Computed values

formula, space group, case, functional, remark, result, observed
NaLiPbGeBr6, R3, -, PBEsol+D3, -, theoretical E_g 3.00 eV, -
orthorhombic Ir5Ta, Cmmm, -, r2SCAN, -, ΔE_f -0.46 eV per atom, -
WNiRh, Amm2, 1 + 1 superlattice, r2SCAN, -, volume 13.4 Å3/atom, -
tetragonal SrBaOTe, P4/nmm, 1 + 1 superlattice, PBEsol, doubtful: two programs disagree under PBEsol, direction-averaged hole mass m_h (harmonic mean) 0.755 m₀, -
tetragonal Ni2CoMo, P4/mmm, -, PBEsol, -, mass density 9.934 g/cm³; average distance from each atom to its closest neighbor 2.476 Å; unit-cell edge length a 3.502 Å; lattice parameter c 3.711 Å; average distance between Mo and its 12 nearest neighbours 2.526 Å, -
NiPt2Zn, P4/mmm, -, PBEsol, -, ΔE_f -0.30 eV per atom, -
trigonal TaZrSeTe3, P3m1, -, OFR2, -, theoretical E_g 0.00 eV, -
LaPrCu2O6, R32, 1 + 1 superlattice, PBEsol, -, volume 11.2 Å3/atom, -
tetragonal NiFeRh2Zr8, P422, 1 + 1 superlattice, PET-OMat-S (machine-learned potential), -, bulk modulus B 113 GPa, -
orthorhombic ordered In0.25Ga0.25Al0.5Sb0.5As0.5, P222, 2 + 2 superlattice, OFR2, -, electronic density of states near the Fermi level (within about 0.4 eV) 0.377 states/eV per atom, -
orthorhombic RhIrV2, Cmmm, 2 + 2 superlattice, PBEsol, -, electronic density of states near the Fermi level (within about 0.4 eV) 0.823 states/eV per atom, -
B2 AlPt, -, -, PET-MAD-S 1.6 (machine-learned potential), -, volume 14.5 Å3/atom, -
trigonal ordered CuAl0.5Ga0.5O2, P-3m1, 1 + 1 superlattice, MACE-MPA-0 (machine-learned potential), -, volume 10.9 Å3/atom, -
orthorhombic PtZr, Cmcm, -, r2SCAN, -, electronic density of states near the Fermi level (within about 0.4 eV) 0.455 states/eV per atom, -
tetragonal ordered MnRhCoAl0.5Ga0.5, P-4m2, 2 + 2 superlattice, HSE06, -, theoretical E_g 0.00 eV, -
3R-silver aluminum oxide, -, -, PBEsol, -, volume 11.0 Å3/atom, AgAlO2 (P63/mmc): volume = 11.09 Å³/atom (diffraction)